Simulation summary

[DFT (r2SCAN)] beta-Sn (space group I41/amd): density of states within about 0.2 eV of the Fermi energy = 0.440 states/eV per atom, average vF = 13.45 10⁵ m/s, shear modulus (VRH average) = 24.42 GPa, E_VRH = 63.92 GPa, stiffness matrix element C11 = 81.36 GPa, stiffness matrix element C12 = 51.16 GPa [measured: shear modulus 18.4 GPa (β, 293 K), Young's modulus 55 GPa (polycrystal, rolled), C11 73.2 GPa (tetragonal, single crystal, 298 K), C12 61.56 GPa (white tin, single crystal, 288 K)]
[DFT (PBEsol)] wurtzite InP (space group P63mc): S-wave velocity of the polycrystalline material = 2.588 km/s, Debye temperature from elastic constants = 292.6 K [measured: InP (F-43m): transverse speed of sound 3.1 km/s; InP (sphalerite, F-43m): Debye temperature 424 K (200 K, calorimetric, from heat capacity at the stated temperature)]
[PET-OMAD-S+D3(BJ) (machine-learned potential)] orthorhombic CLi (space group No. 71), biaxially strained by +1.6% in the (001) plane: mean atomic volume = 11.2 Å^3/atom [measured: unstrained CLi (Immm): volume 11.99 Å³/atom (diffraction)]
[DFT (PBEsol)] zincblende cadmium(II) selenide (space group No. 216): B0 = 53 GPa [measured: CdSe (wurtzite, P63mc): bulk modulus 53 GPa]
[DFT (r2SCAN)] cubic potassium metatantalate, biaxially strained by -2.4% in the (001) plane: density = 7.256 g cm⁻³, average distance from each atom to its closest neighbor = 2.125 angstrom, minimum first-shell distance around K = 2.758 angstrom, first-shell K bond distance (max.) = 2.805 angstrom, strain component in the direction normal to (001) = 0.922 % [measured: unstrained KTaO3 (cubic perovskite, Pm-3m): density 7.012 g/cm³]
[RPBE+D3] tetragonal CsPSn (space group No. 129): mean atomic volume = 49.0 Å^3/atom
[WC] 211 MAX phase AlCTi₂, biaxially strained by -0.75% in the (0001) plane: density of states within about 0.2 eV of the Fermi energy = 0.351 states/eV per atom
[DFT (PBEsol)] cubic LaSr₃ (space group No. 221): density = 3.589 g cm⁻³, average distance from each atom to its closest neighbor = 4.036 angstrom, cell length a = 5.707 angstrom, avg. distance from Sr to its 12 NNs = 4.036 angstrom, avg. distance from La to its 12 NNs = 4.036 angstrom